formula  symmetry  system  method  result  experiment
rhombohedral Al1 Li1 Mg1 O6 Te1  R3  -  r²SCAN  shear modulus G 82 GPa; E 205 GPa  -
NiPdTe3  P63mc  -  HSE  computed energy gap 0.0 eV  -
tetragonal lanthanum rhodium telluride (La$_{5}$RhTe$_{4}$)  P-42m  -  r²SCAN+rVV10  bulk modulus K 57 GPa  -
Ca$_{3}$Al$_{2}$Ge$_{3}$O$_{12}$ garnet  -  -  HSE  computed minimum direct band gap 5.63 eV; computed E$_{g}$^SOC 5.63 eV  optical gap = 6.0 eV (garnet, approximate, absorption edge near 210 nm, diffuse reflectance)
tetragonal Ga4 Ge1 Sb2 Te1  I-42m  (102) slab  r²SCAN+rVV10  specific surface energy 0.7 J/m²  -
MgZrAl2  P4/mmm  (111) surface  r²SCAN  vacuum work function 4.3 eV  -
rhombohedral Ac1 H2 K1 N2  R-3m  -  r²SCAN  D$_{calc}$ 5.23 g/cm³; E$_{hull}$ (compound itself excluded from the hull) -17 meV per atom; crystal binding energy relative to isolated atoms 3.83 eV atom⁻¹  -
Y2O2(SO4)  C2/c  -  an estimate of Ce³⁺'s light (PBEsol ΔSCF and a learned potential's force constants, scaled to measurement)  predicted energy of the 5d–4f luminescence of Ce³⁺ 3.61 eV  -
WIr2  Pnma  -  r²SCAN  mean energy for a set of vacant lattice sites 3.01 eV  -
Y2Ga3Al3(BO3)8  P1  -  HSE  computed energy gap 7.1 eV  -
tetragonal indium gallium sulfide (In$_{3}$GaS$_{6}$)  I4$_{1}$/amd  -  r²SCAN  donor level depth E$_{C}$ − E$_{D}$ (hydrogenic model) 16.93 meV; donor Bohr radius 31.2 Å; static relative permittivity ε$_{r}$ screening a point charge 13.6  -
orthorhombic strontium calcium aluminum nitride (SrCa$_{2}$Al$_{2}$N$_{4}$)  Pnna  -  r²SCAN  ε$_{∞}$ (r2SCAN) 4.96  -
TlTaO4  P2/c  -  r²SCAN  bulk modulus K 156 GPa  -
tetradymite-type Bi$_{2}$TeSe$_{2}$  -  (0001) slab  r²SCAN  IP 6.0 eV  -
tetragonal yttrium nickel silicide (YNi$_{2}$Si$_{2}$)  I4/mmm  (105) slab, no spin  r²SCAN  vacuum work function 3.9 eV  -
monoclinic potassium sodium gallium oxide (KNaGa$_{2}$O$_{4}$)  Pc  -  HSE  computed minimum direct band gap 4.62 eV; computed E$_{g}$^SOC 4.62 eV; D$_{calc}$ 3.80 g/cm³; E$_{hull}$ (compound itself excluded from the hull) 25 meV per atom  -
monoclinic lutetium zinc gallium oxide (LuZnGaO$_{4}$)  P2/m  (001) slab  r²SCAN  IP 6.7 eV  -
CsTi2OTe2  P4/mmm  -  r²SCAN+rVV10  formation energy from the elements -1.7 eV atom⁻¹  -
cubic calcium lead sulfide (Ca$_{3}$PbS$_{4}$)  I-43m  -  r²SCAN  total magnetic moment per atom 0.0 μB/atom  -
Zr4N5  C2/m  -  r²SCAN  formation energy from the elements -1.8 eV atom⁻¹  -
hexagonal B10 Cd1 Nb2 O2 Ti4  P-6m2  -  r²SCAN  shear modulus G 104 GPa; E 261 GPa  -
rhombohedral B2 Na1 O6 Ta1  R-3  -  r²SCAN  total magnetic moment per atom 0.0 μB/atom  -
rhombohedral manganese molybdate (MnMoO$_{4}$)  R-3  -  r²SCAN+U+rVV10  total magnetic moment per atom 0.0 μB/atom  -
orthorhombic Ni$_{5}$Pt$_{3}$ intermetallic  Immm  (114) slab  r²SCAN  specific surface energy 1.8 J/m²  -